DFT results

Within GGA-PBEsol, laffittite (AgHgAsS3) is found to have a conduction-band effective mass of 0.64 m0.
ordered Ge0.375Sn0.375Si0.25 (space group Cm) (at p = 4.5 GPa) was studied in PET-OMat-S (machine-learned potential), where its volume equals 26.7 Å3/atom.
Within GGA-PBEsol, N6 Nb1 Ta5 (space group R3) (at p = 9 GPa) is found to have a volume of 12.4 Å3/atom.
CaCd2P2 (space group P-3m1) was studied in PET-OMAD-S (machine-learned potential), where its volume equals 21.6 Å3/atom. Experiment gives it a volume of 22.28 Å³/atom (diffraction).
zirconium monogermanide (space group Fm-3m) was studied in DFT-LDA, where its electronic density of states near the Fermi level (within about 0.2 eV) equals 0.246 states/eV per atom, its ⟨vF⟩ equals 4.758 10⁵ m/s, its G_VRH equals 53.69 GPa, its Young's modulus (Voigt–Reuss–Hill average) equals 141.1 GPa, its c11 equals 306.4 GPa and its c12 equals 36.56 GPa.
Within GGA-PBEsol, cubic potassium bismuthide is found to have a volume of 38.5 Å3/atom. In the lab, K3Bi (P63/mmc) shows a volume of 45.17 Å³/atom (diffraction).
Within GGA-PBE, Ca1 Mg2 Sb2 (space group P-3m1) (uniaxially strained by -1.2% along [1-100]) is found to have a lowest optical phonon frequency at Γ (imaginary shown as negative) of 75.25 cm^-1, an average electronic part of the relative permittivity of 10.66 and a mean long-wavelength refractive index of 3.265.
Within vdW-DF-cx, Ba1 O9 Pb2 Sn3 (space group P4/mmm) is found to have a conduction-band effective mass of 0.20 m0.
Within GGA-PBE, Co3 Fe4 Ni1 (space group I4/mmm) is found to have a cell length a of 4.035 angstrom, a c of 11.33 angstrom, a mass density of 8.257 g/cm^3, a mean nearest-neighbour distance of 2.459 angstrom, a shortest Co nearest-neighbour distance of 2.455 angstrom and a maximum first-shell Co–neighbour separation r_max of 2.471 angstrom.
Hf1 O8 Si2 Sn1 (space group I-4m2) was studied in GGA-PBEsol, where its conduction-band effective mass equals 0.42 m0.
SrAl2ZrO6 (space group Imm2) was studied in GGA-PBEsol, where its conduction-band effective mass equals 1.21 m0.
Ba3In2O6 (space group I4/mmm) (-2.4% biaxial strain in the (100) plane) was studied in DFT-LDA, where its calculated Eg equals 0.99 eV. In experiments on unstrained Ba3In2O6 (tetragonal, I4/mmm), the band gap is 2.8 eV (powder).
Within r2SCAN+D3(BJ), Mo3 Re1 S4 Te4 (space group Pm) (biaxial ε∥ = +2.4%, (001) plane) is found to have a maximum first-shell Re–neighbour separation r_max of 2.937 angstrom and an out-of-plane strain normal to (001) of -2.179 %.
rock-salt SnS (space group Fm-3m) was studied in r2SCAN meta-GGA, where its volume equals 24.4 Å3/atom. Measurements on it find a volume of 24.39 Å³/atom (diffraction).
Within GW (G₀W₀@PBE), C1 O6 Si2 (space group C2) (uniaxially strained by +1.2% along [010]) is found to have a calculated Eg of 9.35 eV.
Within GGA-PBE, Al1 N3 Zr4 (space group P63/mmc) is found to have a volume of 14.3 Å3/atom.
Within PET-MAD-S 1.6+D3(BJ) (machine-learned potential), Sc3AlN4 (space group R-3m) (-2.4% uniaxial strain along [0001], other dimensions held) is found to have an energy relative to the unstrained structure of 9.115 meV/atom and a uniaxial stress (tension positive) of -11.98 GPa.
Hf1 O6 Pb2 Zr1 (space group I4mm) was studied in GGA-PBEsol, where its volume equals 14.2 Å3/atom.
As1 Ga1 In2 N2 (space group P3m1) was studied in PET-OMAD-S (machine-learned potential), where its volume equals 17.6 Å3/atom.
Ge4S2SeTe (space group Pm) (+1% biaxial strain in the (001) plane) was studied in DFT-LDA, where its volume equals 21.6 Å3/atom.
Within GGA-PBEsol, chalcopyrite NaPN2 (space group I-42d) (biaxial ε∥ = -0.8%, (001) plane) is found to have an out-of-plane strain normal to (001) of 0.998 %.
Within revPBE, Li2NbBiO6 (space group R-3) is found to have a volume of 12.0 Å3/atom.
CdZn3S4 (space group P3m1) was studied in HSE06@PBE, where its calculated smallest direct gap equals 2.692 eV. In the lab, Cd0.25Zn0.75S (alloy, P63mc) shows a band gap of 3.2 eV (film, optical absorption).
Bi1 Cs2 O4 Sb1 (space group C2) (C2 chemical order, 100% hetero-pairs) was studied in PBE+D3, where its volume equals 25.2 Å3/atom.
Cr2SbTe (space group P-6m2) (-2.4% biaxial strain in the (0001) plane) was studied in SevenNet-0 (machine-learned potential), where its energy relative to the unstrained structure equals 4.947 meV/atom and its ⟨σ∥⟩ (tension positive) equals -1.433 GPa.
Within GGA-PBEsol, Cu1 Zr1 (space group R-3m) is found to have a mass density of 7.388 g/cm^3, a mean nearest-neighbour distance of 2.810 angstrom, a cell length a of 3.019 angstrom, a c of 13.22 angstrom and a minimum Cu–neighbor distance d_min of 2.810 angstrom. In the lab, Cu1 Zr1 (amorphous) shows a density of 7.3 g/cm³ (metallic glass).
Within PBE+D3, Al1 Cd1 In1 O4 (space group R3m) (+2% strain along the [0001] axis, no transverse cell relaxation) (remark: doubtful: the differences between the cells may be largely numerical noise or rounding) is found to have a conduction-band effective mass of 0.19 m0.
Be1 Mg1 O2 (space group P3m1) was studied in GGA-PBE, where its conduction-band effective mass equals 0.42 m0.
Within optB88-vdW, Ag1 Al5 S8 (space group F-43m) (at p = 9 GPa) is found to have a calculated smallest direct gap of 1.668 eV.
Ca1 O6 Pb1 Sn2 (space group P4/mmm) was studied in SevenNet-0 (machine-learned potential), where its lowest optical phonon frequency at Γ (imaginary shown as negative) equals -118.6 cm^-1.
Within BLYP, tantalum pentoxide (space group Pmmn) is found to have a hole eff. mass (directional harmonic avg.) of 2.250 m0.
Within HSE06@PBE, S1 Se1 Sn1 (space group Cm) (uniaxially strained by -2% along [010]) is found to have a calculated smallest direct gap of 1.406 eV.